| Crystal | Space group | System | lab value | Functional | Remark | Result |
|---|---|---|---|---|---|---|
| Cd6MgSe8Zn | I-4m2 | substitutional sulfur on the selenium site (next to 3 Cd and 1 Mg), 1 in 16 | - | mBEEF | - | calculated widest gap near the Fermi level 1.557 eV; calculated gap between filled and empty levels 1.557 eV |
| Ag3InLa3 | P-1 | - | - | PBEsol | doubtful: it relaxed to a cell whose proportions differ from the given one's by over 8% | elastic Debye temperature 123.4 K |
| SrRhNiSb2 | P4/nmm | (100) surface, 6.7 Å film | - | PBEsol | - | surface energy 0.89 J/m² |
| Mn3N | P-6m2 | - | - | r²SCAN | - | volume 9.0 Å³ per atom |
| AsCrTe | Pca2_1 | - | - | TPSS | - | largest spin moment on one atom 3.043 μB |
| Nb3Te | Pm-3n | substitutional indium on the niobium site, 1 in 24 | - | r²SCAN | - | density of states within about 0.4 eV of the Fermi level 0.568 states/eV per atom |
| (100)-oriented Au2RhSc surface | I-4m2 | 8.1 Å film | - | r²SCAN | - | work function 4.15 eV |
| (11-20)-oriented AlCaHSi surface | P3m1 | 8.2 Å film | - | HSE12 | - | ionization potential 4.54 eV |
| Al2Ca2Se5 | P-3m1 | substitutional indium on the aluminum site, 1 in 8 | - | HSE06+D3(BJ) | doubtful: it includes the strain energy of another functional's geometry | substitution energy 0.67 eV |
| AlIrMo5Ru | Pmm2 | neutral antisite iridium on the ruthenium sublattice, 32-atom cell, from the pure elements | - | r²SCAN | - | defect formation energy -0.13 eV |
| AlGa5In2P6Sb2 | Pm | - | - | M05 | - | calculated band gap 0.96 eV |
| Ti2CoGa3 | P63/mmc | - | - | PBEsol+DMFT | - | largest lasting moment of a d shell in the paramagnet 0.389 μB; largest instantaneous moment of a d shell 1.664 μB; mass enhancement of the quasiparticles 1.432 |
| (10-10)-oriented L11-ordered AuCu surface | - | 12.2 Å film | - | PBEsol | - | work function 4.95 eV |
| CaLu2O4 | Cmcm | - | CaLu2O4 (Pnma): volume = 13.29 Å³/atom (diffraction) | r²SCAN | - | volume 13.4 Å³ per atom |
| (100)-oriented Cu2Ge2Np surface | I4/mmm | 4.0 Å film | - | PBEsol+SOC | - | net moment 0.74 μB per atom |
| Sb6Sc5Zr | C2/m | neutral scandium-site vacancy (site 2 of 3), 48-atom cell | - | r²SCAN | - | density of states within about 0.4 eV of the Fermi level 0.223 states/eV per atom |
| β-RbCrCl3 | C2/m | (100) surface, 6.0 Å film | - | r2SCAN+rVV10 | not the ground state | electron affinity 2.82 eV |
| Fe4CoSi | P4/mmm | (101) surface, 10.6 Å film | - | HSE06 | - | calculated band gap 0.00 eV |
| TaZn3 | P4/mmm | substitutional aluminum on the zinc site (next to 4 Ta and 8 Zn), 1 in 24 | - | PBEsol | - | density of states within about 0.4 eV of the Fermi level 0.298 states/eV per atom |
| Cu3Al | P3m1 | (11-20) surface, 4.0 Å film | - | PET-MAD-S 1.6 (machine-learned potential) | - | surface energy 1.66 J/m² |
| I2S2Zr | - | substitutional selenium on the iodine site in a sheet, 1 in 12 | - | PBEsol | - | substitution energy 1.55 eV |
| Pd5TiZr2 | I4/mmm | - | - | r²SCAN | - | volume 16.8 Å³ per atom |
| Au2RhY | P4/mmm | substitutional lutetium on the yttrium site, 1 in 8 | - | HSE06 | - | density of states within about 0.4 eV of the Fermi level 0.146 states/eV per atom |
| MgTiAu4 | P4/mmm | (101) surface, 12.7 Å film | - | PET-OMAD-S (machine-learned potential) | - | surface energy 1.65 J/m² |